Computed values

SrRhAl in Pnma | r2SCAN meta-GGA | average volume per atom 22.2 A^3/atom
KTlBiF6 in P3 | r2SCAN meta-GGA | average volume per atom 15.1 A^3/atom
LaAl3Te6 in Cc | r2SCAN+rVV10 | average volume per atom 36.1 A^3/atom
Al4As2Se3 in Cmc21 | r2SCAN+rVV10 | average volume per atom 24.1 A^3/atom
FeAlGe2 in P-3m1 | r2SCAN meta-GGA | average volume per atom 17.9 A^3/atom
manganous fluoride in P63mc | r2SCAN+U | average volume per atom 12.5 A^3/atom [expt.: MnF2 (P42/mnm): volume 13.10 Å³/atom (diffraction)]
Sc2GaO4 in P21/c | r2SCAN meta-GGA | average volume per atom 12.9 A^3/atom
β-Fe2O(PO4) in I41/amd | r2SCANh | average volume per atom 11.1 A^3/atom [expt.: volume 11.08 Å³/atom (293 K, diffraction)]
SnSiF in P2/c | r2SCAN+rVV10 | average volume per atom 19.6 A^3/atom
Mg2HfAs in Pbcm | r2SCAN+rVV10 | average volume per atom 21.3 A^3/atom
Pt3C in P-1 | r2SCAN meta-GGA | average volume per atom 13.7 A^3/atom
HgSbSe in R-3m | r2SCAN+rVV10 | average volume per atom 31.6 A^3/atom
Au2ZnGa3 in P4/nmm | r2SCAN meta-GGA | average volume per atom 18.7 A^3/atom
Y4CN2 in P4122 | r2SCAN+rVV10 | average volume per atom 17.9 A^3/atom
Pd5Te4 in P21 | r2SCAN+rVV10 | average volume per atom 21.4 A^3/atom
Rh2SbTe6 in P-3m1 | r2SCAN+rVV10 | average volume per atom 26.4 A^3/atom
FeTa3O6F6 in R-3 | r2SCAN+U+rVV10 | average volume per atom 13.6 A^3/atom
V3BO6 in Pnma | r2SCAN+U | average volume per atom 9.7 A^3/atom
AgHfVO5 in Pna21, no spin | r2SCAN+U | average volume per atom 15.9 A^3/atom
LiCuMg3Ni3O8 in R-3m | r2SCAN+U | average volume per atom 9.1 A^3/atom
Nb3N4 in Cmcm | r2SCAN meta-GGA | average volume per atom 10.9 A^3/atom
Cr2GaGe in P21 | r2SCAN meta-GGA | average volume per atom 14.9 A^3/atom
Ti2RhCu2Ge2Si2 in P4/nmm | r2SCAN meta-GGA | average volume per atom 14.1 A^3/atom
Ni2Pd3 in P-3m1 | r2SCAN meta-GGA | average volume per atom 13.5 A^3/atom
NiAl3SiN5 in Pbam, no spin | r2SCAN meta-GGA | average volume per atom 10.4 A^3/atom
Mn4OsIr2Ga in I-4m2 | r2SCAN meta-GGA | average volume per atom 13.9 A^3/atom
Ru2CuSn in Pm | r2SCAN meta-GGA | average volume per atom 14.6 A^3/atom
TaNF2 in P4/nmm | r2SCAN+rVV10 | average volume per atom 11.5 A^3/atom
Nb4Si3 in C2/c | r2SCAN meta-GGA | average volume per atom 15.8 A^3/atom
V4SiAs4 in P21/m | r2SCAN+rVV10 | average volume per atom 15.1 A^3/atom
GaMoO4 in P21/c | r2SCAN+U | average volume per atom 10.6 A^3/atom
FeCoPd3Ge3 in P-31m | r2SCAN meta-GGA | average volume per atom 14.1 A^3/atom